Within r²SCAN, CdCrO3(SO4) in P-1 is found to have a theoretical bandgap of 2.52 eV.
Within r²SCAN, CaGd2TlN in Imma is found to have a theoretical bandgap of 0.00 eV.
Within HSE06, Zn2SiTe4 in I-42m is found to have a theoretical bandgap of 1.95 eV.
Within HSE06, MgP2N4 in I-4 is found to have a theoretical bandgap of 5.45 eV.
Bi2O3 in R-3c was studied in rev-vdW-DF2, where its theoretical bandgap equals 2.04 eV. As measured, Bi2O3 (monoclinic alpha (JCPDS 71-2274), P21/c) has a band gap of 2.79 eV (powder, UV-vis diffuse reflectance).
Li7CuF9 in P1 was studied in r²SCAN, where its theoretical bandgap equals 1.97 eV.
CsTlTa2S6 in Cm was studied in HSE06, where its theoretical bandgap equals 1.84 eV.
LuAgTe2 in R-3m was studied in HSE06, where its theoretical bandgap equals 1.47 eV.